Within revPBE, Li4NCl(11-20) (space group R-3m, #166) (7.2 Å film) is found to have a CBM depth below vacuum of 1.55 eV.
AlGa3As3Sb(11-20) (space group P3m1, #156) (10.3 Å film) was studied in DFT (PBE), where its CBM depth below vacuum equals 3.95 eV.
Within HSE06@PBE, a two-dimensional structure of alpha-stannous selenide (space group Pnma, #62) (1 layer) (remark: doubtful: the k-points may have missed a band edge, or a crossing of bands) is found to have a CBM depth below vacuum of 3.14 eV. Experiment gives SnSe (orthorhombic (GeS-type, Pnma)) an electron affinity of 4.03 eV ((100) face, photoemission plus optical absorption).
YbNaS2(11-20) (space group R-3m, #166) (5.9 Å film) was studied in HSEsol (remark: 4f levels left out), where its CBM depth below vacuum equals 2.50 eV.
Within rSCAN, a two-dimensional structure of diantimony trisulfide (Sb2S3) is found to have a CBM depth below vacuum of 4.30 eV.
Within DFT (PBEsol), SnSi5(11-20) (space group P3m1, #156) (4.0 Å film, hydrogen-capped) is found to have a CBM depth below vacuum of 3.06 eV.
rocksalt strontium monosulfide(110) (4.2 Å film) was studied in HSE06@PBE, where its CBM depth below vacuum equals 1.75 eV.
The (11-20) surface of B2NP (space group P3m1) (4.3 Å film) was studied in DFT (PBEsol), where its CBM depth below vacuum equals 5.30 eV.
Within DFT-LDA, YTeF(100) (space group P4/nmm, #129) (8.1 Å film) is found to have a CBM depth below vacuum of 3.87 eV.
Nb2MgO5(001) (space group Cmcm, #63) (4.9 Å film) was studied in DFT (PBE), where its CBM depth below vacuum equals 4.02 eV.
Within DFT-LDA, Mg2SrN2(11-20) (space group P-3m1, #164) (7.3 Å film) is found to have a CBM depth below vacuum of 2.98 eV.
Within r2SCAN meta-GGA, a (110) slab of palladium(IV) fluoride (PdF4) (space group I41md, #109) (9.3 Å film) is found to have a CBM depth below vacuum of 8.88 eV.
Within DFT-LDA, a sheet of LiAgReI6 (space group R3) (1 layer) is found to have a CBM depth below vacuum of 5.57 eV.
Within DFT (PBE), 2H-germanium(11-20) (10.0 Å film, hydrogen-capped) is found to have a CBM depth below vacuum of 3.09 eV.
The (10-10) surface of wurtzite CdTe (space group P63mc) (16.2 Å film) was studied in DFT (PBEsol), where its CBM depth below vacuum equals 4.30 eV. In the lab, CdTe (cubic, F-43m) shows an electron affinity of 4.4 eV.
Within DFT (PBE), cubic gallium monoarsenide(110) (6.0 Å film) is found to have a CBM depth below vacuum of 4.75 eV. In the lab, the (110) surface of GaAs (F-43m) shows an electron affinity of 4.07 eV (single crystal, (110) face, photoelectric threshold minus gap).
Within HSEsol, trigonal tellurium(0001) (space group P3121, #152) (5.9 Å film) is found to have a CBM depth below vacuum of 5.27 eV. In experiments on Te (hexagonal, P3121), the electron affinity is 4.44 eV.
Within DFT (PBEsol), InScO3(11-20) (space group R-3, #148) (10.7 Å film) is found to have a CBM depth below vacuum of 4.03 eV.
GeSiO4(001) (space group P21, #4) (14.0 Å film) was studied in RPBE, where its CBM depth below vacuum equals 5.14 eV.
Within HSE06@PBE, LiNa2N3O6(010) (space group Imm2, #44) (15.4 Å film) is found to have a CBM depth below vacuum of 2.19 eV.
Within DFT (PBEsol), β-trisilicon tetranitride(0001) (space group P63/m, #176) (7.3 Å film) is found to have a CBM depth below vacuum of 4.05 eV. Measurements on Si3N4 (amorphous) find an electron affinity of 2 eV.
Within PBEsol+D3, a two-dimensional structure of Al4Te2SeS is found to have a CBM depth below vacuum of 4.03 eV.
The (001) surface of HfO2 (space group Pbca) (10.2 Å film) was studied in DFT (PBE), where its CBM depth below vacuum equals 3.53 eV. In the lab, HfO2 (phase not stated) shows an electron affinity of 2.7 eV.
Al3GaP3As(11-20) (space group R3m, #160) (7.8 Å film) was studied in HSE06 hybrid DFT, where its CBM depth below vacuum equals 4.05 eV.